DFT results

PBEsol+DMFT gives PtRu4Hf (space group F-43m, #216) a largest long-lived d-shell local moment in the paramagnetic state of 0.291 μB, a largest equal-time local magnetic moment of any d shell of 1.594 μB and a mass enhancement factor of 1.299.
HSE06 hybrid DFT predicts that SnCo2Mn (space group P4/mmm, #123) has a magnetic moment per atom of 1.77 μ_B/atom. In experiments on SnCo2Mn (Fm-3m), the saturation moment per atom is 1.225 μB (polycrystal, 4.2 K, magnetisation at 70 kOe).
GGA-PBEsol gives AlYCO (space group R-3m, #166) a m_e* of 0.38 m₀.
GGA-PBEsol gives OsMn2Si (space group Pmmm, #47) (+2.4% biaxial strain in the (100) plane, other dimensions held) (remark: doubtful) a magnetic moment per atom of 0.50 μ_B/atom.
mBEEF predicts that AlInSc2N4 (space group Cm, #8) has a theoretical minimum direct energy gap of 2.030 eV.
r2SCAN meta-GGA predicts that Al3CuIr4 (space group P4/mmm, #123) has an average volume per atom of 13.3 Å3/atom.
r2SCAN meta-GGA gives ordered Hf1.5Zr0.5S (space group P-3m1, #164) a near-Fermi-level density of states (DOS, window half-width ≈ 0.4 eV) of 0.307 states/eV per atom, a max. Γ phonon freq. (computed cell) of 364.6 1/cm and a Zr2S–Hf2S mixing energy (P-3m1 endmembers as reference) of 2.323 meV atom⁻¹.
SevenNet-0 (machine-learned potential) predicts that SiGe5 (space group Imm2, #44) (remark: without LO-TO splitting) has a highest optical phonon frequency at Γ of 306 1/cm.
MACE-MPA-0 (machine-learned potential) gives In6Hg3Hf2La (space group C2/m, #12) an E_f of -0.18 eV/atom.
AM05 predicts that ZnSc2O4 (space group R3m, #160) has an orientationally averaged effective hole mass (harmonic average) of 1.093 m₀.
DFT-LDA gives Be4TeO3 (space group P-43m, #215) (remark: doubtful: it includes the strain energy of another functional's geometry) a BeTe–BeO mixing energy (F-43m endmembers as reference) of 698.8 meV atom⁻¹.
r²SCAN+SOC predicts that SrPtGe3 (space group Fmm2) has a near-Fermi-level density of states (DOS, window half-width ≈ 0.4 eV) of 0.300 states/eV per atom.
GGA-PBEsol gives Ge2As2O (space group Cmc2_1, #36) an average volume per atom of 21.0 Å3/atom.
HSE06 hybrid DFT gives Fe2As2O7 (space group C2/m, #12) (remark: doubtful: it relaxed to a cell whose proportions differ from the given one's by over 8%) an average volume per atom of 12.2 Å3/atom.
HSE06 hybrid DFT predicts that SnHfO4 (space group Cmmm, #65) (at 6 GPa) has an average volume per atom of 11.9 Å3/atom.
r²SCAN+rVV10 predicts that PbSrO3 (space group C2/m, #12) has an E_f of -1.91 eV/atom. As measured, PbSrO3 (Pnma) has a formation enthalpy of -949.4 kJ/mol (powder, 298.15 K, isoperibol solution calorimetry in 6M HCl).
GGA-PBEsol predicts that NiRu5 (space group P-6m2, #187) has a ρ(300 K) of 10.5 micro-ohm cm.
vdW-DF2 predicts that BaBiO3 (space group P-1) has an E_f of -2.12 eV/atom.
GFN1-xTB (tight binding) predicts that InGa4P3As2 (space group R3m) has an average volume per atom of 23.4 Å3/atom.
r²SCAN+D3(BJ)-ATM gives TiRaO3 (space group Pm-3m, #221) (remark: doubtful) a m_e* of 0.68 m₀.
sX-LDA gives Lu2O2S (space group P6_3/mmc, #194) a theoretical minimum direct energy gap of 3.598 eV. In the lab, Lu2O2S (P-3m1) shows a band gap of 4.48 eV (powder, diffuse reflectance).
GGA-PBEsol gives B19 RhMo (remark: without LO-TO splitting) a highest optical phonon frequency at Γ of 224 1/cm.
r2SCAN meta-GGA gives CaO3 (space group Aea2, #41) an average volume per atom of 12.1 Å3/atom.
evGW0@r²SCAN gives B3N2P (space group Imm2, #44) (+2.4% biaxial strain in the (100) plane) a theoretical band gap E_g of 1.59 eV.
r2SCAN meta-GGA gives ZnPdRhLi (space group F-43m, #216) an E_f of -0.39 eV/atom.
GGA-PBEsol gives Sc2S (space group P4/nmm, #129) a c-axis resistivity scaling figure of merit (ρ_0λ) of 28.03 10⁻¹⁶ Ω m².
r²SCAN+rVV10 predicts that WOF3 (space group Cmcm, #63) (+2.4% biaxial strain in the (100) plane) has a theoretical band gap E_g of 0.00 eV.
DFT-LDA predicts that WCaBa2O6 (space group C2/m, #12) (-2% uniaxial strain along [001]) has a strain energy of 3.231 meV atom⁻¹ and a σ (uniaxial, tension positive) of -3.518 GPa.
vdW-DF-cx predicts that SnIn2F4 (space group I4/mmm, #139) has an E_f of -2.04 eV/atom.
HSE06 hybrid DFT gives Cd3ZnBa (space group I4mm, #107) a K_0 of 36 GPa.
DFT-LDA gives Zn2ScLa (space group Fm-3m, #225) (remark: doubtful: the average over energy may be far from the value at the Fermi level itself, and can even change the other way) a near-Fermi-level density of states (DOS, window half-width ≈ 0.2 eV) of 1.134 states/eV per atom.
HSE06 hybrid DFT predicts that SnPb4SeTe4 (space group C2/m) (-1% uniaxial strain along [001]) has an average volume per atom of 32.9 Å3/atom.